double perovskite WCoCa₂O₆, spins ferromagnetic / DFT (PBEsol) / average volume per atom: 11.3 Å³ per atom; vs observed: WCoCa2O6 (P21/c): volume 11.67 Å³/atom (diffraction)
Sr3GeO [Pnma] / PET-OMat-S+D3(BJ) (machine-learned potential) / average volume per atom: 25.5 Å³ per atom; vs observed: volume 25.73 Å³/atom (diffraction)
barium titanium sulfide BaTiS₄ [C2/c] / GLLB-SC (remark: doubtful) / mh* (harmonic average over directions): 1.250 m₀
zinc nitride ZnN₆ [C2], at 4 GPa / vdW-DF2 / energy at which optical absorption first reaches 10 per micrometre: 3.567 eV / R at 589 nm: 15.84 % / refractive index at a wavelength of 589 nm: 2.322 / imaginary refractive index (589 nm): 0.000 / refractive index at a wavelength of 193 nm: 0.758 / imaginary refractive index (193 nm): 1.853
SrW2S6 [C2/m] / DFT-LDA (remark: doubtful) / mh* (harmonic average over directions): 0.568 m₀
H₂TeNF₅ [P2₁], at 1.5 GPa / HSE06+D3(BJ) / calculated energy band gap: 4.05 eV
ScNaV2O7 [C2] / r2SCAN meta-GGA (remark: doubtful) / mh* (harmonic average over directions): 3.589 m₀
NbZrSe₃Te [Pm], +1.5% biaxial strain in the (001) plane / HSE06 hybrid DFT / N(E) within ~0.4 eV of EF: 0.439 states/eV per atom
thortveitite (Sc2Si2O7) [C2/m] / r2SCAN meta-GGA / average volume per atom: 11.6 Å³ per atom; vs observed: volume 11.47 Å³/atom (diffraction)
intermetallic HfTa₃Nb₄ [I4/mmm] / PET-OMat-S (machine-learned potential) / ΔHf: 0.04 eV per atom
C6H9N3S2 [P21], +2.4% biaxial strain in the (001) plane, other dimensions held / HSE12 / calculated energy band gap: 3.30 eV
AlBN₂ [Aem2] / rev-vdW-DF2 / average volume per atom: 10.1 Å³ per atom